ordered Zr0.75Ti0.25O2 [Amm2, no. 38], uniaxial strain ε = -1% along [100] by DFT (PBE) -> unit cell dimension a 3.546 angstrom, b-axis lattice constant 7.172 angstrom, unit cell dimension c 10.60 angstrom, D_calc 5.539 g/cm3, mean nearest-neighbour (NN) spacing 2.011 angstrom, shortest O nearest-neighbour distance 1.944 angstrom
Cu3AuBr4 [I4/mmm, no. 139] by DFT (PBE) -> unit cell dimension a 5.483 angstrom, unit cell dimension c 11.39 angstrom, D_calc 6.860 g/cm3, mean nearest-neighbour (NN) spacing 2.677 angstrom
Hg2NF [R3m, no. 160] by DFT (PBE) -> unit cell dimension a 3.832 angstrom, unit cell dimension c 19.18 angstrom, D_calc 8.869 g/cm3, mean nearest-neighbour (NN) spacing 2.270 angstrom
ordered Ga0.5Al0.5P [P3m1, no. 156], uniaxial strain ε = -1.5% along [11-20] by DFT (PBE) -> unit cell dimension a 3.883 angstrom, unit cell dimension c 12.80 angstrom, D_calc 3.185 g/cm3, mean nearest-neighbour (NN) spacing 2.370 angstrom, shortest Al nearest-neighbour distance 2.368 angstrom, longest Al–X distance (X = first-shell neighbor) 2.390 angstrom
VMnB4 [Pmmm, no. 47], biaxially strained by +2.4% in the (100) plane by DFT (PBE) -> unit cell dimension a 2.973 angstrom, b-axis lattice constant 3.077 angstrom, unit cell dimension c 5.283 angstrom, D_calc 5.123 g/cm3, mean nearest-neighbour (NN) spacing 1.926 angstrom, shortest Mn nearest-neighbour distance 2.308 angstrom
Au2CuSn3 [C2/m, no. 12] by r2SCAN meta-GGA -> unit cell dimension a 13.07 angstrom, b-axis lattice constant 4.308 angstrom, unit cell dimension c 9.162 angstrom, D_calc 10.47 g/cm3, mean nearest-neighbour (NN) spacing 2.703 angstrom, β angle of the conventional unit cell 91.29 degrees
Ba8Sb4OH2 [I4/mmm, no. 139], biaxially strained by +2.4% in the (001) plane by DFT (PBEsol) -> unit cell dimension a 5.300 angstrom, unit cell dimension c 37.07 angstrom, D_calc 5.114 g/cm3, mean nearest-neighbour (NN) spacing 2.915 angstrom, shortest Sb nearest-neighbour distance 3.368 angstrom, longest Sb–X distance (X = first-shell neighbor) 4.177 angstrom [observed: unstrained Ba8Sb4OH2 (I4/mmm): a = 5.153, c = 37.917 Å (X-ray diffraction)]
α-Na2IrO3 by DFT (PBEsol) -> unit cell dimension a 5.465 angstrom, b-axis lattice constant 9.436 angstrom, unit cell dimension c 5.557 angstrom, D_calc 7.039 g/cm3, mean nearest-neighbour (NN) spacing 2.113 angstrom, β angle of the conventional unit cell 109.5 degrees [observed: a = 5.43, b = 9.4, c = 5.61 Å (single crystal, single-crystal XRD, on the paper's own axes)]
Y2GeSiO7 [C2/m], -3% uniaxial strain along [100] by DFT (PBEsol) -> unit cell dimension a 10.36 angstrom, b-axis lattice constant 9.243 angstrom, unit cell dimension c 6.900 angstrom, D_calc 4.396 g/cm3, mean nearest-neighbour (NN) spacing 1.784 angstrom, shortest Ge nearest-neighbour distance 1.732 angstrom
ordered Ta0.5Nb0.5C [P-6, no. 174] by DFT-LDA -> unit cell dimension a 5.229 angstrom, unit cell dimension c 5.966 angstrom, D_calc 10.50 g/cm3, mean nearest-neighbour (NN) spacing 2.142 angstrom, shortest Nb nearest-neighbour distance 2.168 angstrom, longest Nb–X distance (X = first-shell neighbor) 2.189 angstrom
Mg3Zn2O5 [C2/m], +1.6% biaxial strain in the (001) plane by DFT (PBE) -> unit cell dimension a 10.21 angstrom, b-axis lattice constant 3.080 angstrom, unit cell dimension c 7.410 angstrom, D_calc 4.697 g/cm3, mean nearest-neighbour (NN) spacing 2.111 angstrom, shortest Mg nearest-neighbour distance 2.090 angstrom
ordered PtNiGa1.5Al1.5 [Pm, no. 6], biaxially strained by +1.5% in the (001) plane by DFT (PBE) -> unit cell dimension a 5.177 angstrom, b-axis lattice constant 4.227 angstrom, unit cell dimension c 7.134 angstrom, D_calc 8.484 g/cm3, mean nearest-neighbour (NN) spacing 2.495 angstrom, shortest Ni nearest-neighbour distance 2.435 angstrom